Simulation summary

Within DFT-r2SCAN, TiAlN₂ (#156) is found to have a volume of 11.4 Å³ per atom.
Within PET-OMat-S (machine-learned potential), Pd₆CuAuIn₂ (#2) (-1.6% equibiaxial strain in (001)) is found to have a volume of 15.9 Å³ per atom.
SnTi3C2Se2 (P3m1) (at 4 GPa) was studied in DFT-r2SCAN, where its volume equals 14.9 Å³ per atom.
Within r²SCAN-L, NaClF (I4/mmm) is found to have a volume of 16.8 Å³ per atom.
Nb7Ru (Im-3m) (+1.5% uniaxial strain along [001]) was studied in MACE-MPA-0 (machine-learned potential), where its volume equals 17.6 Å³ per atom.
Within DFT-r2SCAN, Pd₅Ag₂Cu₂Sn₃ (#44) (-2.4% uniaxial strain parallel to [001]) is found to have a volume of 16.2 Å³ per atom.
As measured, unstrained BaFeO3 (R3m) has a volume of 13.08 Å³/atom (293 K, diffraction). Within optPBE-vdW, cubic BaFeO₃ (#221) (+1.2% uniaxial strain parallel to [111]) is found to have a volume of 12.5 Å³ per atom.
Within DFT-r2SCAN, W2Ir3Co3 (P-6m2) is found to have a volume of 13.3 Å³ per atom.